First-principles data

Q: What does DFT (PBEsol) give for monoclinic SnKF3 [P21/m, No. 11] (remark: doubtful)?
A: The harmonic mean of the directional hole effective masses is 2.511 mₑ.

Task: estimate the r2SCAN+rVV10 result for SrHfAu2 [P4/mmm].
Answer: mean density of states in a window of roughly ±0.2 eV centred on EF 0.648 states/eV per atom

Task: estimate the BLYP result for monoclinic YScO4 [Cm, No. 8] (remark: doubtful).
Answer: harmonic mean of the directional hole effective masses 2.166 mₑ

Task: estimate the DFT (PBEsol) result for orthorhombic PbSn3Rh2 [Fmm2, No. 42].
Answer: Debye temperature derived from elastic moduli 269.0 K

Task: estimate the DFT (r2SCAN) result for rhombohedral LiLuSTe [R-3m, No. 166].
Answer: static εr 13.2

Q: What does G0W0+BSE give for MgO (-2% uniaxial deformation along [001])?
A: The real part of the complex refractive index at 589 nm with excitonic effects is 1.746.
In the lab, unstrained MgO (periclase, Fm-3m) shows a refractive index of 1.74 (visible light).

Task: estimate the evGW0@PBEsol result for 3R-MoSSe [R3m] (remark: doubtful: the step to a band edge, which was taken from another method's bands, may not hold here).
Answer: theoretical band gap Eg 1.28 eV
In experiments on MoSSe (P3m1), the optical gap is 1.68 eV (film, 1 layer, photoluminescence).

Task: estimate the rVV10 result for SrGe2Br3Cl3 [Cm] (remark: doubtful).
Answer: effective mass of electrons 0.69 mₑ

Q: What does PET-OMAD-S (machine-learned potential) give for ramsdellite-type TiO2 (biaxial ε∥ = +2.4%, (100) plane)?
A: The V/N is 11.6 A^3/atom.
Experiment gives unstrained TiO2 (Pnma) a volume of 11.43 Å³/atom (diffraction).

Task: estimate the DFT (PBEsol) result for orthorhombic AlMo3 [Immm, No. 71].
Answer: mean density of states in a window of roughly ±0.2 eV centred on EF 0.741 states/eV per atom, average Fermi velocity 3.814 10⁵ m/s, Hill-averaged shear modulus GH 104.1 GPa, E_VRH 271.2 GPa, isotropically averaged Drude plasma energy 4.836 eV and direction-averaged ρλ 9.898 10⁻¹⁶ Ω m²

Q: What does PBE0 give for rhombohedral ZrSe2 [R-3m, No. 166]?
A: The theoretical Eg (direct) is 2.460 eV.
Experiment gives ZrSe2 (P-3m1) a smallest direct gap of 1.61 eV.

Task: estimate the PET-OMat-S (machine-learned potential) result for rhombohedral ordered Cd0.2Zn0.8S0.2Se0.8 [R3m, No. 160].
Answer: Hill-averaged shear modulus GH 24.28 GPa, E_VRH 63.37 GPa, c11 89.96 GPa, c12 36.31 GPa, c13 32.57 GPa and c33 104.8 GPa

Q: What does DFT (PBEsol) give for CuAu-ordered CuGaS2 [P-4m2] (remark: without LO-TO splitting)?
A: The highest phonon wavenumber at q = 0 (without LO–TO splitting) is 337 cm^-1.
Experiment gives CuGaS2 (chalcopyrite, I-42d) a highest zone-centre phonon of 372 cm⁻¹ (Raman spectroscopy).

Q: What does DFT (r2SCAN) give for Cd4MgSTe4 [R3m]?
A: The D_calc is 5.136 g/cm³, the mean nearest-neighbour distance is 2.738 Å, the a is 4.529 Å, the c is 55.49 Å and the mean distance d_avg of the 4 nearest atoms from the Mg site is 2.783 Å.

Task: estimate the DFT (r2SCAN) result for trigonal Rb2K2SeSO6 [P3m1, No. 156] (remark: doubtful).
Answer: effective mass of electrons 2.45 mₑ

Task: estimate the SevenNet-l3i5 (machine-learned potential) result for Ca3YSc2Pt6 [C2].
Answer: V/N 21.5 A^3/atom

Q: What does DFT (PBEsol) give for orthorhombic Ag4CaP2 [Cmmm, No. 65] (at a pressure of 5 GPa)?
A: The V/N is 16.9 A^3/atom.

Task: estimate the DFT (r2SCAN) result for triclinic FeN4 [P-1, No. 2].
Answer: frequency of the lowest Γ-point optical mode (negative values denote imaginary frequencies) 330.2 cm^-1

Q: What does SOGGA give for tetragonal Cu4HfSc [P4/mmm, No. 123] (in the unit cell of ScHfAu4)?
A: The mean density of states in a window of roughly ±0.2 eV centred on EF is 0.444 states/eV per atom.

Task: estimate the MACE-MPA-0 (machine-learned potential) result for ZrS2 [Fd-3m].
Answer: frequency of the lowest Γ-point optical mode (negative values denote imaginary frequencies) 45.46 cm^-1

Q: What does CHGNet 0.3.0 (machine-learned potential) give for tetragonal Co2B [I4/mcm, No. 140]?
A: The frequency of the lowest Γ-point optical mode (negative values denote imaginary frequencies) is -542.6 cm^-1.

Q: What does vdW-DF3-opt2 give for monoclinic Ga2TeSSe [Cc, No. 9]?
A: The V/N is 28.1 A^3/atom.

Q: What does HSE12s give for tetragonal Ga4As2BiP [I-4, No. 82] (biaxial ε∥ = +1.6%, (110) plane)?
A: The theoretical Eg (direct) is 0.486 eV, the ΔE vs. the undeformed cell is 5.682 meV/atom and the direction-averaged in-plane stress σip (positive for tension) is 2.316 GPa.

Q: What does DFT (PBEsol) give for orthorhombic AlZn2Cd3 [Cmmm, No. 65]?
A: The ΔHf is 0.12 eV atom⁻¹.